Simulation summary

rigid-ion Morse (force field) gives the magnesium zinc oxide Mg₃ZnO₄ [R3̄m, #166] a second-order elastic constant C44 of 100.4 GPa, a polycrystalline Poisson's ratio ν (Hill average) of 0.251, a vL (polycrystal) of 8.355 km s⁻¹, a polycrystalline shear wave velocity of 4.818 km s⁻¹ and a Debye temperature derived from elastic moduli of 754.5 K.
DFT-PBE gives FeNi intermetallic [P4/mmm, #123] (in the FePt lattice) a density of electronic states g(E) within roughly 0.2 eV on either side of the Fermi level of 0.855 states/eV per atom, an avg. Fermi velocity vF of 3.805 10⁵ m/s, a spin polarization near the Fermi level of -57.19 % and a largest on-site spin moment of 2.899 μ_B. As measured, unstrained Fe0.5Ni0.5 (alloy, Fm-3m) has an ordered moment of 2.54 μB (single crystal, for Fe, 300 K, disordered, neutron scattering).
WC predicts that LaPt₅ intermetallic [P6/mmm, #191] (+5.4% shear, axes [11̄00] and [112̄0]) has an energy relative to the unstrained structure of 12.01 meV atom⁻¹ and a shear stress τ of 3.904 GPa.
PBE+D3 predicts that the indium gallium telluride InGaTe₂ [R3m, #160] has a V/N of 34 Å³ per atom.
DFT-PBE predicts that the lithium bismuth selenide LiBiSe₃ [R3̄c, #167] has a V/N of 26 Å³ per atom.
DFT-PBEsol gives the zinc indium aluminum oxide Zn₂InAl₃O₈ [Cm, #8] (remark: doubtful) a harmonic mean of the directional hole effective masses of 1.242 m_0.
DFT-PBEsol predicts that BaCaC2O6 [R-3m] has a harmonic mean of the directional hole effective masses of 2.144 m_0, a modulus of rigidity (Hill average) of 20.65 GPa, a Hill-averaged Young's modulus of 56.05 GPa, a second-order elastic constant C11 of 130.2 GPa and a second-order elastic constant C12 of 50.86 GPa.
DFT-PBEsol gives HfSi₂N₄ [R3m, #160] (remark: without LO-TO splitting) a highest Γ-point phonon frequency of 939 cm⁻¹.
DFT (LDA) predicts that Li₂ClI [R3̄m, #166] has an εs of 15.
DFT-PBEsol predicts that the potassium zirconium tungsten selenide K₂ZrWSe₆ [P4/mmm, #123] has a crystal density of 5.211 g cm⁻³, a mean nearest-neighbour (NN) spacing of 2.724 Å, a unit-cell edge length a of 5.100 Å, a c-axis length of 10.13 Å and an average first-shell bond length around the Se site of 2.528 Å.
SevenNet-l3i5 (machine-learned potential) predicts that Fe₄O₃F₅ [Amm2, #38] (under uniaxial strain of -1.5% in the [010] direction) has a V/N of 12 Å³ per atom.
DFT-r2SCAN predicts that GaCu₂ intermetallic [I4/mmm, #139] has a ΔEf of -0.1 eV per atom.
DFT-PBE gives MgSiO3 [R3c] (remark: without LO-TO splitting) a highest Γ-point phonon frequency of 809 cm⁻¹. Experiment gives MgSiO3 (R-3) a highest zone-centre phonon of 802 cm⁻¹ (powder, 293 K, Raman spectroscopy).
revTPSS predicts that SbFeO3 [R3m] has a harmonic mean of the directional hole effective masses of 1.439 m_0 and a largest on-site spin moment of 3.791 μ_B.
DFT-PBEsol predicts that K4AgAuP2 [C2/m] (C2/m order with 33% unlike pairs) has an energy measured from that of the C2/m ordering with an unlike-pair fraction of 100% of 1.331 meV atom⁻¹.
DFT-PBEsol predicts that the indium niobium sulfide InNbS₄ [I4̄, #82] has a Debye temperature derived from elastic moduli of 181.6 K.
DFT-PBEsol gives CSi₇ [R3, #146] a crystal density of 2.783 g cm⁻³, a mean nearest-neighbour (NN) spacing of 2.078 Å, a unit-cell edge length a of 8.753 Å, a c-axis length of 5.628 Å and an average nearest-neighbor distance at the 4-coordinate C site of 1.962 Å.
revPBE+SOC gives Au₃Cu₃Sn₂ intermetallic [P6̄m2, #187] ((0001) in-plane biaxial strain of +1%) a density of electronic states g(E) within roughly 0.2 eV on either side of the Fermi level of 0.278 states/eV per atom.
LDA (VWN) predicts that Cu₂In₂Bi intermetallic [P3m1, #156] has a density of electronic states g(E) within roughly 0.2 eV on either side of the Fermi level of 0.398 states/eV per atom.
DFT-PBEsol predicts that the indium gallium aluminum phosphide InGa₃Al₂P₆ [R3, #146] has a second-order elastic constant C13 of 39.79 GPa, a second-order elastic constant C33 of 173.2 GPa and a second-order elastic constant C44 of 36.52 GPa.
MACE-MPA-0 (machine-learned potential) gives the calcium cerium cobalt oxide CaCeCoO₄ [Aem2, #39] a softest optical mode frequency at q = 0 (negative if unstable) of -100.5 cm⁻¹.
DFT-PBEsol gives KCaZrBiO₆ [F4̄3m, #216] a ΔEf of -2.2 eV per atom.
PET-OMat-S (machine-learned potential) gives cristobalite-type BPO4 [I-4] (-1% biaxial strain in the (001) plane) a V/N of 11 Å³ per atom. In experiments on unstrained BPO4 (I-4), the volume is 10.38 Å³/atom (diffraction).
PET-OMAD-S (machine-learned potential) predicts that aphthitalite (K₃NaS₂O₈) (biaxially strained by +2.4% in the (101̄0) plane, cell otherwise fixed) has an energy relative to the unstrained structure of 3.817 meV atom⁻¹ and an average in-plane normal stress (+ tensile, − compressive) of 1.615 GPa.
MACE-MPA-0 (machine-learned potential) gives the hafnium zirconium nitride Hf₅ZrN₆ [P4/mmm, #123] a modulus of rigidity (Hill average) of 127.0 GPa, a Hill-averaged Young's modulus of 330.5 GPa, a second-order elastic constant C11 of 436.6 GPa, a second-order elastic constant C12 of 226.6 GPa, a second-order elastic constant C13 of 164.2 GPa and a second-order elastic constant C33 of 505.9 GPa.
PET-OMat-S (machine-learned potential) gives B2 TiRu [Pm-3m] a V/N of 15 Å³ per atom. In experiments on it, the volume is 14.42 Å³/atom (diffraction).
DFT-r2SCAN gives fluorite cadmium difluoride (external pressure of 8 GPa) a V/N of 12 Å³ per atom. Experiment gives CdF2 (Fm-3m) at ambient pressure a volume of 13.03 Å³/atom (diffraction).
rSCAN predicts that the tantalum tungsten selenide TaWSe₄ [P6̄m2, #187] has a density of electronic states g(E) within roughly 0.2 eV on either side of the Fermi level of 0.408 states/eV per atom.
SevenNet-0 (machine-learned potential) predicts that the lead yttrium bismuth oxide Pb₂YBiO₆ [P4/mmm, #123] has a V/N of 16 Å³ per atom.
HSE06@PBE gives 8H-ZnS [P63mc] (-3% biaxial strain in the (0001) plane, other dimensions held) a computed Eg of 3.4 eV. When unstrained ZnS (8H, P63mc) is measured, the band gap is 3.83 eV.
r2SCAN+rVV10 gives CoPd intermetallic [Pm3̄m, #221] a magnetic moment of 1.2 μ_B/atom. Experiment gives CoPd (alloy, Fm-3m) a saturation moment per atom of 1.165 μB (magnetic induction).
DFT-PBE gives hafnium(IV) oxide [Pca2₁, #29] (remark: doubtful) a V/N of 11 Å³ per atom. When HfO2 (P21/c) is measured, the volume is 11.53 Å³/atom (diffraction).